Simulation summary

Compound & Symmetry & experimental value & Functional & Mean atomic volume [Å³/atom] \\
\hline
Mn2Fe5Al & No. 139 & - & DFT-r2SCAN & 12.4 \\
Cu3MgV4O14 & No. 1 & - & r²SCAN+U & 13.3 \\
BeGaPSe & No. 160 & - & DFT-r2SCAN & 19.0 \\
Ba2OBr2 & No. 72 & - & DFT-r2SCAN & 31.8 \\
Fe2Pt & No. 141 & - & DFT-r2SCAN & 13.4 \\
Ta5Mn4Ru & P4/mmm & - & DFT-r2SCAN & 14.4 \\
KSbP2S6 & No. 4 & volume 24.63 Å³/atom (293 K, diffraction) & DFT-r2SCAN & 25.7 \\
Fe5Ni2 & No. 12 & - & DFT-r2SCAN & 11.5 \\
ordered MgTe0.8S0.2 & No. 71 & - & DFT-r2SCAN & 24.6 \\
Sc4IrAl3 & No. 47 & - & DFT-r2SCAN & 18.4 \\
C2H7B7P2ICl & No. 14 & volume 13.39 Å³/atom (150 K, diffraction) & DFT-r2SCAN & 14.4 \\
ordered GeSe0.75S0.25 & No. 2 & - & r²SCAN+rVV10 & 23.0 \\
Zr3GaO & Cmcm & - & DFT-r2SCAN & 16.9 \\
calcite-type scandium borate & - & volume 9.93 Å³/atom (diffraction) & r²SCAN+rVV10 & 9.9 \\
Mg3Te2Se & No. 9 & - & r²SCAN+rVV10 & 30.7 \\
Hf2NiAl3 & No. 166 & - & DFT-r2SCAN & 16.1 \\
Li(O2)4 & R-3m & - & DFT-r2SCAN & 12.1 \\
NbW4 & No. 166 & - & r²SCAN+rVV10 & 16.1 \\
NdZnAsO & P4/nmm & - & r²SCAN+rVV10 & 18.2 \\
BaHf(BO3)2 & No. 167 & BaHf(BO3)2 (R3c): volume 13.00 Å³/atom (295 K, diffraction) & DFT-r2SCAN & 13.0 \\
Y4Co3Cu & No. 25 & - & DFT-r2SCAN & 21.1 \\
AgAsO3 & No. 148 & AgAsO3 (Pca21): volume 13.57 Å³/atom (diffraction) & DFT-r2SCAN & 11.9 \\
Ba10Cu5O17 & No. 2 & - & DFT-r2SCAN & 16.3 \\
Pd2S3 & No. 59 & - & rev-vdW-DF2 & 21.3 \\
Cu2NiTeO6 & I212121 & - & r²SCAN+U+rVV10 & 10.8 \\
GaTi3N2 & No. 194 & - & DFT-r2SCAN & 11.8 \\
ZrTi5N6 & No. 12 & - & DFT-r2SCAN & 9.9 \\
ordered HgTe0.8S0.2 & No. 160 & - & HSE06+D3 & 31.7 \\
LaTi2Rh2 & No. 139 & - & DFT-r2SCAN & 19.9 \\
Ra2CuTeO6 & I4/mmm & - & r²SCANh & 14.3 \\
delafossite AgScO2 & - & - & r²SCAN+rVV10 & 13.6 \\
CdIn4Sb4S & No. 160 & - & r²SCAN+rVV10 & 32.9 \\